Task: estimate the PBEsol result for Ba2SiO4 [P21/m, monoclinic] (-2.4% isotropic strain within the (100) plane) (remark: doubtful).
Answer: electron effective mass 0.43 m_e

Task: estimate the HSE06 result for LaYSiN2O2 [P3m1, trigonal].
Answer: density 4.531 g/cm³, mean distance to the nearest neighbour 1.985 Å, lattice constant a 3.847 Å, lattice constant c 9.034 Å and mean distance from the Si site to its 2 nearest neighbours 1.587 Å

Task: estimate the SevenNet-l3i5 (machine-learned potential) result for In3GaAl2As6 [C222].
Answer: bulk modulus 56 GPa

Q: What does r²SCAN give for BaSrZr2O6 [Imm2, orthorhombic]?
A: The lattice constant a is 5.893 Å, the lattice constant b is 8.291 Å, the lattice constant c is 5.906 Å, the density is 5.794 g/cm³, the mean distance to the nearest neighbour is 2.205 Å and the shortest distance from O to its first shell of neighbours is 2.095 Å.

Q: What does r²SCAN+rVV10 give for C4Cl4S3 [P-1, triclinic] (-0.75% isotropic strain within the (001) plane)?
A: The energy relative to the unstrained cell is 0.211 meV/atom and the mean in-plane stress, positive in tension is -0.215 GPa.

Q: What does HSEsol give for MgMnCo2 [R-3m, rhombohedral] (in the unit cell of MgMnRh2)?
A: The magnetic moment is 0.84 μB/atom.

Q: What does r²SCAN give for Co3Ni2 [P4/mmm, tetragonal]?
A: The elastic constant C13 is 159.5 GPa, the elastic constant C33 is 321.8 GPa, the elastic constant C44 is 142.9 GPa, the largest spin moment on one atom is 1.999 μB, the Poisson's ratio (Hill average) is 0.315 and the longitudinal speed of sound in a polycrystal is 6.095 km/s.

Experimentally, BiNbO4 (P-1) has an optical gap of 3.36 eV (at an unstated temperature, by diffuse reflectance, on a polycrystal).
Q: What does LAK give for BiNbO4 [Cmc21, orthorhombic] (ε_[100] = -1%, uniaxial)?
A: The calculated smallest direct gap is 3.307 eV.